First-principles data

crystal	symmetry	system	functional	remark	result	experiment
hexagonal TiNbN2	P-6m2, No. 187	at 4 GPa	GGA-PBEsol	without LO-TO splitting	highest phonon wavenumber at q = 0 (without LO–TO splitting) 697 cm-1	-
cubic Zn6WO8	Fm-3m, No. 225	at 2 GPa	LDA	-	V/N 10 Å3/atom	-
rhombohedral LaAlO3	R-3c, No. 167	+3% uniaxial strain along [0001]	GW (G0W0 from PBE)	-	calculated Eg 5.6 eV	unstrained LaAlO3 (perovskite, R-3c): band gap = 5.6 eV
monoclinic LiTiV2O6	Cm, No. 8	-	SevenNet-l3i5 (machine-learned potential)	-	V/N 11 Å3/atom	-
hexagonal MoN	P6_3/mmc, No. 194	-	GGA-PBEsol	-	V/N 10 Å3/atom	MoN (P63mc): volume = 10.01 Å³/atom (diffraction)
monoclinic Ga3In3N4As2	Cm, No. 8	-	PET-OMat-S (machine-learned potential)	-	formation energy -0.1 eV atom⁻¹	-
tetragonal LiBiO2	I4_1/amd, No. 141	-	GGA-PBEsol	-	directionally averaged hole effective mass (harmonic mean) 0.143 m₀	-
WMo3N4	P-6m2	-	GGA-PBE	doubtful: it includes the strain energy of another functional's geometry	formation energy -0.3 eV atom⁻¹	-
rhombohedral HfZr2Nb2N5	R3m, No. 160	+1% uniaxial strain along [0001]	MACE-MPA-0 (machine-learned potential)	-	V/N 12 Å3/atom	-
orthorhombic CsRbAg4I6	Amm2, No. 38	-1.2% uniaxial strain along [010]	GGA-PBEsol	-	lattice parameter a 5.817 Å; b lattice parameter 11.07 Å; lattice parameter c 14.07 Å; ρ 5.174 g/cm3; average nearest-neighbor distance ⟨dNN⟩ 2.969 Å; shortest center-to-vertex distance in the I coordination polyhedron 2.773 Å	-
rhombohedral ZnGeN2	R3m, No. 160	-	GGA-PBE	-	C44 67.26 GPa	-
AlSb	-	-1.6% uniaxial strain along [110]	PET-MAD-S 1.6 (machine-learned potential)	without LO-TO splitting	highest phonon wavenumber at q = 0 (without LO–TO splitting) 308 cm-1	unstrained AlSb (F-43m): highest zone-centre phonon = 319 cm⁻¹ (infrared reststrahlen reflectivity)
orthorhombic CsPbF3	Amm2, No. 38	-	GGA-PBE	-	ρ 5.691 g/cm3; average nearest-neighbor distance ⟨dNN⟩ 2.600 Å; lattice parameter a 4.926 Å; b lattice parameter 9.700 Å; lattice parameter c 9.701 Å; shortest Pb nearest-neighbor distance 2.454 Å	CsPbF3 (Pm-3m): density = 6 g/cm³
hexagonal Ga2TeSe	P6_3mc, No. 186	-	GW (G0W0 from PBE)	-	calculated Eg 1.1 eV	GaTe0.5Se0.5 (alloy, monoclinic, C2/m): band gap = 1.8 eV (nanostructure, photoluminescence)
O2-LiCoO2	P63mc	-0.75% biaxial strain in the (0001) plane	GGA-PBEsol	-	lattice parameter a 2.780 Å; lattice parameter c 9.419 Å; ρ 5.154 g/cm3; average nearest-neighbor distance ⟨dNN⟩ 1.937 Å; shortest center-to-vertex distance in the Co coordination polyhedron 1.901 Å; longest Co–neighbour distance in the first coordination sphere 1.902 Å	unstrained LiCoO2 (O2, P63mc): a = 2.806, c = 9.52 Å; unstrained LiCoO2 (layered, R-3m): density = 5.1 g/cm³ (theoretical density)
L21 Co2FeIn	-	-	GGA-PBEsol	-	Fermi-surface average of vF 5.586 10⁵ m/s; maximum site-projected spin moment 2.776 Bohr magnetons	-
tetragonal Ba2BiNbO6	P4/mmm, No. 123	at 7.5 GPa	GGA-PBEsol	-	average DOS within approximately ±0.2 eV of the Fermi level 0.139 states/eV per atom	-
TaNbC	P3m1	P3m1 order with 17% unlike pairs	r²SCAN	-	formation energy -0.7 eV atom⁻¹	-
Ag	-	-	GGA-PBE	-	K0 91 GPa	bulk modulus = 100 GPa (fcc)
GaAlAsSb	Pmm2	+2% uniaxial strain along [100]	MACE-MPA-0 (machine-learned potential)	-	elastic strain energy 2.581 meV atom⁻¹; longitudinal stress in uniaxial tension (+) or compression (−) 1.542 GPa	-
MnFeO2	I41/amd	-	PW91	-	calculated Eg 0.0 eV	-
orthorhombic Ca3Ga8	Immm, No. 71	-	PBE+D3	-	average DOS within approximately ±0.4 eV of the Fermi level 0.351 states/eV per atom	-
tetragonal BaSrTi2O6	P4/mmm, No. 123	-	GGA-PBE	-	V/N 13 Å3/atom	-
monoclinic Ga6PAs2Sb3	Pm, No. 6	-	PET-OMat-S (machine-learned potential)	-	lowest zone-centre optic mode frequency (negative when imaginary) 40.82 cm-1	-
Cd3MgZn2O6	P31m	+1% uniaxial strain along [11-20], other dimensions held	PBE0@PBE	-	calculated Eg 2.5 eV	-
Hf3ZrSe4Te4	-	2D slab	GGA-PBE	-	work function 4.8 eV	-
rhombohedral MgZnO2	R-3m, No. 166	-	LDA	doubtful: it includes the strain energy of another functional's geometry	energy relative to the Pmc21 phase -6.76 meV atom⁻¹	-
orthorhombic MgMnSeTe	Pmm2, No. 25	-	PBEsol+U	not the ground state	net magnetic moment μ 1.2 μ_B/atom	-
monoclinic InGa3PAs3	Pm, No. 6	-	GGA-PBEsol	-	shortest center-to-vertex distance in the In coordination polyhedron 2.524 Å; longest In–neighbour distance in the first coordination sphere 2.584 Å	-
tetragonal Ba3HfTi2O9	P4mm, No. 99	-2% uniaxial strain along [001]	r2SCANh	-	calculated minimum direct band gap 3.046 eV	-
monoclinic RhCo6Ni	Pm, No. 6	-	GGA-PBE	-	net magnetic moment μ 1.4 μ_B/atom	-
alpha-quartz SiO2	P3221	-1.5% biaxial strain in the (0001) plane	MACE-MPA-0 (machine-learned potential)	-	V/N 13 Å3/atom	unstrained SiO2 (P3221): volume = 12.57 Å³/atom (diffraction)